Simulation summary

r²SCAN+U ΔSCF estimate, scaled to measurement (by force constants at a structure that a learned potential relaxed and DFT didn't) run on KNaSiO₃ (space group #4), site: K finished: estimated energy of Eu²⁺'s 5d-4f emission = 2.40 eV
an estimate of Eu²⁺'s light (r²SCAN+U ΔSCF and a learned potential's force constants, scaled to measurement) run on NaCl-type KBr finished: estimated energy of Eu²⁺'s 5d-4f emission = 2.92 eV
an estimate of Eu²⁺'s light (r²SCAN+U ΔSCF and a learned potential's force constants, scaled to measurement) run on SrAl₂S₄ (space group #97) finished: estimated energy of Eu²⁺'s 5d-4f emission = 2.82 eV
r²SCAN+U ΔSCF estimate, scaled to measurement (by force constants at a structure that a learned potential relaxed and DFT didn't) run on NaLi3Se2 (space group P-4m2) finished: estimated energy of Eu²⁺'s 5d-4f emission = 2.18 eV
an estimate of Eu²⁺'s light (r²SCAN+U ΔSCF and a learned potential's force constants, scaled to measurement) run on K₂SiF₆ (space group #166) finished: estimated energy of Eu²⁺'s 5d-4f emission = 3.61 eV
an estimate of Eu²⁺'s light (r²SCAN+U ΔSCF and a learned potential's force constants, scaled to measurement) run on KLiSi₂O₅ (space group #4) finished: estimated energy of Eu²⁺'s 5d-4f emission = 2.83 eV
an estimate of Eu²⁺'s light (r²SCAN+U ΔSCF and a learned potential's force constants, scaled to measurement) run on Sr5Br8Cl2 (space group P4/n) finished: estimated energy of Eu²⁺'s 5d-4f emission = 2.93 eV
an estimate of Eu²⁺'s light (r²SCAN+U ΔSCF and a learned potential's force constants, scaled to measurement) run on SrAlH₄Cl (space group #156) finished: estimated energy of Eu²⁺'s 5d-4f emission = 3.01 eV
an estimate of Eu²⁺'s light (r²SCAN+U ΔSCF and a learned potential's force constants, scaled to measurement) run on KCaP (space group #62) finished: estimated energy of Eu²⁺'s 5d-4f emission = 1.88 eV
an estimate of Eu²⁺'s light (r²SCAN+U ΔSCF and a learned potential's force constants, scaled to measurement) run on K₄Ca(CN₂)₃ (space group #166) finished: estimated energy of Eu²⁺'s 5d-4f emission = 2.40 eV
an estimate of Eu²⁺'s light (r²SCAN+U ΔSCF and a learned potential's force constants, scaled to measurement) run on RbKSiF6 (space group F-43m), site: Rb finished: estimated energy of Eu²⁺'s 5d-4f emission = 3.71 eV
an estimate of Eu²⁺'s light (r²SCAN+U ΔSCF and a learned potential's force constants, scaled to measurement) run on fluorite-type BaBr2 (space group Fm-3m) finished: estimated energy of Eu²⁺'s 5d-4f emission = 3.11 eV
an estimate of Eu²⁺'s light (r²SCAN+U ΔSCF and a learned potential's force constants, scaled to measurement) run on SrBr₂ (space group #164) finished: estimated energy of Eu²⁺'s 5d-4f emission = 2.93 eV
an estimate of Eu²⁺'s light (r²SCAN+U ΔSCF and a learned potential's force constants, scaled to measurement) run on Sr6Mg7H26 (space group C2/m) finished: estimated energy of Eu²⁺'s 5d-4f emission = 1.62 eV